First-principles data

[DFT-PBEsol] InAlPAs (Pmm2, #25), +1.5% axial strain in the [001] direction: V/N = 24.1 Å^3/atom
[HSE06+D3] SiCl3 (R-3, #148): V/N = 31.4 Å^3/atom
[HSE06+D3(BJ)] hexagonal GaTe: V/N = 28.6 Å^3/atom [lab value: GaTe (C2/m): volume 29.94 Å³/atom (diffraction)]
[DFT (LDA)] TiMnCoSn (F-43m, #216), biaxially strained by -1.5% in the (001) plane: V/N = 12.8 Å^3/atom
[DFT-r2SCAN] MgZnYSi2 (Pmmm, #47): V/N = 18.6 Å^3/atom
[DFT-PBEsol] FeScF6 (R-3, #148) (remark: doubtful: two programs disagree under PBEsol): V/N = 14.8 Å^3/atom
[DFT (LDA)] SnGe (P-6m2), -2% uniaxial strain along [0001]: V/N = 27.8 Å^3/atom
[r2SCAN+SOC] PtCoO2 delafossite: V/N = 10.2 Å^3/atom
[optB86b-vdW] Pt2AgIn (P4/mmm, #123): V/N = 16.7 Å^3/atom
[MACE-MPA-0+D3(BJ) (machine-learned potential)] Cs2SnHgBr6 (R-3), +2.4% biaxial strain in the (0001) plane: V/N = 37.7 Å^3/atom
[r2SCAN+D3(BJ)-ATM] Rb2Ag2TiSe4 (C222, #21): V/N = 28.5 Å^3/atom
[DFT-PBEsol] WRu4Al3 (I4/mmm, #139), -2.25% axial strain in the [100] direction: V/N = 13.4 Å^3/atom
[DFT-r2SCAN] Nb3VNi4 (I4mm): V/N = 13.8 Å^3/atom
[vdW-DF2] CaNi2InZn2 (P-3m1, #164): V/N = 19.4 Å^3/atom
[CHGNet 0.3.0 (machine-learned potential)] NaAgAl2S4 (I-4, #82): V/N = 22.3 Å^3/atom
[r2SCAN+rVV10] D019 WCo3 (P63/mmc), -2% uniaxial strain along [0001]: V/N = 11.1 Å^3/atom [lab value: unstrained WCo3 (P63/mmc): volume 11.69 Å³/atom (diffraction)]